Calculated properties

DFT-r2SCAN gives K$_{3}$OsBr$_{2}$F$_{6}$ [C2/m] a volume of 25.0 Å3/atom.

DFT-r2SCAN gives AuGeAs [C2] a volume of 21.8 Å3/atom.

DFT-r2SCAN predicts that Au4Al [Cmmm] has a volume of 18.1 Å3/atom. In experiments on Au4Al (P213), the volume is 16.59 Å³/atom (diffraction).

DFT-r2SCAN predicts that Co$_{8}$Zn [I4/mmm] has a volume of 11.1 Å3/atom.